Simulation summary

Mg3Zn2HgO6 (C2), (100) surface plane, 9.8 Å film | PBE+U+D3(BJ) | conduction band minimum below the vacuum level: 4.57 eV
monoclinic AlGaO3, (100) surface plane, 11.8 Å film | DFT-PBE (remark: doubtful: it includes the strain energy of another functional's geometry) | surface energy: 0.42 J m-2
TaNbP2 (Pc) | PET-OMAD-S (machine-learned potential) | bulk elastic modulus: 189 GPa
copper, (0001)-oriented film, about 13 Å thick | DFT-PBE | a: 2.577 angstrom | mean NN distance: 2.556 angstrom | thickness between the outermost atoms: 10.41 angstrom
face-centered cubic platinum, neutral interstitial Pt (Pt_i), 27-atom cell | DFT-PBE | DOS within ~0.4 eV of EF: 1.405 states/eV per atom
3R-niobium disulphide (R3m), ultrathin sheet, 3 layers | r2SCAN+rVV10 | DOS within ~0.2 eV of EF: 0.823 states/eV per atom
Al2GaB3N3P3 (P31m), neutral Al antisite on the B site (Al_B) (site 2 of 2), 36-atom cell | PBE+D3(BJ) | average nearest-neighbor outward relaxation at the defect site: -0.060 angstrom | largest displacement of a host atom: 0.935 angstrom
IrPtSi2 (Pmn21), (100) surface plane, 5.3 Å film | DFT-r2SCAN | DOS within ~0.4 eV of EF: 0.394 states/eV per atom
gallium(II) sulfide (R-3m) | PBE+D3(BJ) | average volume per atom: 21.5 Å³ per atom [observed: GaS (P63/mmc): volume = 21.57 Å³/atom (diffraction)]
InGaAlP3 (Cm), (010) surface plane, 4.0 Å film | DFT-PBE | valence band maximum below the vacuum level: 5.68 eV
B2 HfCo, (110) surface plane, 4.5 Å film | PET-OMat-S (machine-learned potential) | surface energy: 1.51 J m-2
GaB2As3 (P3m1), Si substituting for Ga (site 2 of 2), 25% Si | WC | DOS within ~0.4 eV of EF: 0.196 states/eV per atom